Q: What does PET-OMat-S (machine-learned potential) give for SrLiSi (P63/mmc)?
A: The elastic stiffness constant C44 is 21.17 GPa, the ν_VRH is 0.231, the v_L (polycrystal) is 4.556 km s⁻¹, the transverse elastic wave velocity in the polycrystal is 2.695 km s⁻¹ and the Debye temperature from elastic constants is 304.5 K.

Measurements on unstrained AlB2 (hexagonal AlB2-type, P6/mmm) find a highest zone-centre phonon of 980 cm⁻¹ (Raman scattering).
Q: What does MACE-MPA-0 (machine-learned potential) give for aluminum diboride (P6/mmm, #191) (ε_[0001] = -0.5%, uniaxial) (remark: without LO-TO splitting)?
A: The highest Γ-point phonon frequency is 635 cm^-1.

Task: estimate the rVV10 result for OsTlOCl4 (C2/m) (+2% biaxial strain in the (100) plane) (remark: without LO-TO splitting).
Answer: highest Γ-point phonon frequency 612 cm^-1

Q: What does PET-MAD-S 1.6+D3(BJ) (machine-learned potential) give for 1T-HfSe2 (P-3m1) (-1% uniaxial strain along [11-20])?
A: The energy difference ΔE with respect to the unstrained lattice is 0.888 meV per atom and the uniaxial normal stress (compression negative) is -1.145 GPa.

Q: What does DFT-HSE06 give for SrCuBr4 (I4/mcm, #140)?
A: The calculated bandgap is 1.51 eV.

Task: estimate the DFT-r2SCAN result for LaPtGe3 (I4mm, #107) (remark: without LO-TO splitting).
Answer: highest Γ-point phonon frequency 232 cm^-1

Task: estimate the DFT-r2SCAN result for InGa3As2Sb2 (R3m, #160) ((11-20)-plane biaxial strain: -3%) (remark: without LO-TO splitting).
Answer: highest Γ-point phonon frequency 269 cm^-1

Task: estimate the DFT-PBEsol result for CsIrS2 (R-3m).
Answer: lowest ω_opt(Γ) (< 0 if imaginary) 64.94 cm^-1, mean high-frequency relative permittivity 9.783 and long-wavelength index of refraction (isotropic average) 3.128

Q: What does DFT-r2SCAN give for Ti2Al3 (C2/m, #12)?
A: The average Ti-site bond length (9 nearest neighbors) is 2.802 Å.

Task: estimate the rVV10 result for In3Ga3SeS2Te3 (P1, #1).
Answer: formation energy from the elements -0.41 eV atom⁻¹

Task: estimate the vdW-DF-cx result for Ba3Pd3Zn3CdSi2 (Cm, #8).
Answer: average volume per atom 24.1 Å³/atom

Q: What does PET-OMAD-S+D3(BJ) (machine-learned potential) give for Sr2TaNbF14 (Pm) (-0.75% biaxial strain in the (001) plane)?
A: The average volume per atom is 12.7 Å³/atom.

Task: estimate the DFT-r2SCAN result for In3As2 (R-3m).
Answer: lowest ω_opt(Γ) (< 0 if imaginary) 58.39 cm^-1

Q: What does DFT (LDA) give for Sr4CoCuAg2N2 (I4/mmm, #139)?
A: The density of electronic states g(E) within roughly 0.2 eV on either side of the Fermi level is 0.528 states/eV per atom, the spin polarization P close to the Fermi level is -17.10 % and the highest spin moment of any atom is 0.703 μ_B.

Q: What does GFN1-xTB (tight binding) give for PbTe (P63/mmc)?
A: The lowest ω_opt(Γ) (< 0 if imaginary) is 58.16 cm^-1.

Q: What does r2SCAN+SOC give for eta-AuSn4 (Ccce, #68) (ε_[001] = +0.8%, uniaxial)?
A: The density of electronic states g(E) within roughly 0.2 eV on either side of the Fermi level is 0.413 states/eV per atom, the energy difference ΔE with respect to the unstrained lattice is 0.371 meV per atom and the uniaxial normal stress (compression negative) is 0.589 GPa.

Q: What does DFT-HSE06 give for MgLa2GeO6 (R-3) (at 10 GPa)?
A: The average volume per atom is 11.1 Å³/atom.

Task: estimate the rev-vdW-DF2 result for γ-indium monoselenide (R3m, #160) (at 6 gigapascals).
Answer: average volume per atom 25.8 Å³/atom

Task: estimate the DFT-HSE06 result for MgCd3S2Se2 (R3m, #160) ((0001)-plane biaxial strain: +1%).
Answer: calculated bandgap 1.00 eV

Task: estimate the DFT-PBEsol result for MgHgZn2S4 (P3m1, #156) (remark: doubtful).
Answer: static dielectric constant 10.3

Task: estimate the DFT (LDA) result for RbKLi2Se2 (P4mm, #99) ((110)-plane biaxial strain: +1.5%).
Answer: lowest ω_opt(Γ) (< 0 if imaginary) 76.62 cm^-1, mean high-frequency relative permittivity 4.243 and long-wavelength index of refraction (isotropic average) 2.060

Task: estimate the MACE-MPA-0 (machine-learned potential) result for InAl2P3 (I-4m2, #119) (remark: without LO-TO splitting).
Answer: highest Γ-point phonon frequency 427 cm^-1

Q: What does DFT-HSE06 give for Ta2Mo5 (I4/mmm, #139)?
A: The lowest ω_opt(Γ) (< 0 if imaginary) is 75.37 cm^-1.

Q: What does PET-OMat-S (machine-learned potential) give for InAl2P2Bi (I-4m2, #119)?
A: The incompressibility is 56 GPa.